Simulation summary

## w-BN (P6_3mc, no. 186), (10-10) biaxial strain, ε = -1%
PET-OMat-S (machine-learned potential) results
remark: without LO-TO splitting
ω_max(Γ): 1125 cm^-1
experiment: unstrained BN (hexagonal, AA' stacking, P63/mmc): highest zone-centre phonon 1367 cm⁻¹ (infrared spectroscopy)

## Fe2ZrSi2 (iron zirconium silicide) (I4/mmm, no. 139)
DFT-PBEsol results
remark: without LO-TO splitting
ω_max(Γ): 468 cm^-1